First-principles data

Formula & Symmetry & lab value & Functional & Remark & Calculated bandgap [eV] \\
\hline
SrTa$_{2}$O$_{11}$P$_{2}$ & R-3m & - & HSE06 & - & 4.22 \\
Lu$_{2}$O$_{2}$S & P-3m1 & band gap 4.48 eV (powder, diffuse reflectance) & HSE06 & - & 4.18 \\
CaSb$_{3}$O$_{13}$P$_{3}$ & P2$_{1}$/m & - & HSE06 & - & 3.23 \\
C$_{13}$H$_{6}$CrO$_{5}$ & P-1 & - & HSE06 & - & 1.97 \\
RuTiSr$_{4}$O$_{8}$ & Cmmm & - & HSE06 & - & 1.62 \\
Na$_{2}$RbSbCl$_{6}$ & R3 & - & HSE06 & - & 4.49 \\
Na3ErY2S6 & C2/m & - & HSE06 & 4f levels left out & 3.26 \\
Mo$_{5}$V$_{4}$Hf & P4/mmm & - & r2SCAN & - & 0.00 \\
OsFeTlO$_{6}$ & P312 & - & HSE06 & - & 0.00 \\
W$_{2}$LaLiO$_{8}$ & P-1 & - & HSE06 & - & 5.06 \\
Np$_{2}$BaK$_{2}$S$_{7}$ & I4/mmm & - & r2SCAN+rVV10 & - & 0.43 \\
Fe$_{2}$Ca$_{2}$LiN$_{3}$ & C2/c & - & r2SCAN & - & 0.69 \\